* Fe2CoNi (#10): MACE-MPA-0 (machine-learned potential) (remark: without LO-TO splitting) ω_max(Γ) 245 cm-1
* Ca2PbSnO6 (Pmm2): MACE-MPA-0 (machine-learned potential) (remark: without LO-TO splitting) ω_max(Γ) 636 cm-1
* PbBr2 (#64), +2% biaxial strain in the (001) plane: r2SCAN+rVV10 (remark: without LO-TO splitting) ω_max(Γ) 141 cm-1
* PbGa4 (#125): AM05 (remark: without LO-TO splitting) ω_max(Γ) 173 cm-1
* fluorite-type PtAl2 (#225), on the lattice of PtGa2: DFT-r2SCAN (remark: without LO-TO splitting) ω_max(Γ) 289 cm-1
* Pb2SbI (P4/mmm): DFT-PBE (remark: without LO-TO splitting) ω_max(Γ) 99 cm-1
* ordered AlP0.25As0.75 (#8): DFT-PBE (remark: without LO-TO splitting) ω_max(Γ) 401 cm-1
* ordered In0.5Ga0.5Se (#160), at 4 GPa: SevenNet-0+D3(BJ) (machine-learned potential) (remark: without LO-TO splitting) ω_max(Γ) 278 cm-1
* GaN: DFT-PBE (remark: without LO-TO splitting) ω_max(Γ) 659 cm-1; vs expt.: highest zone-centre phonon = 692 cm⁻¹ (300 K, inelastic x-ray scattering)
* Ag2Se (#225), +1.2% biaxial strain in the (001) plane: PET-OMAD-S (machine-learned potential) (remark: without LO-TO splitting) ω_max(Γ) 89 cm-1
* rocksalt CaS, +2.4% biaxial strain in the (111) plane: PET-OMat-S (machine-learned potential) (remark: without LO-TO splitting) ω_max(Γ) 201 cm-1; vs expt.: unstrained CaS (Fm-3m): highest zone-centre phonon = 229 cm⁻¹ (single crystal, infrared reflection)
* wurtzite CdSe (#186), +1.2% biaxial strain in the (0001) plane: DFT-PBE (remark: without LO-TO splitting) ω_max(Γ) 172 cm-1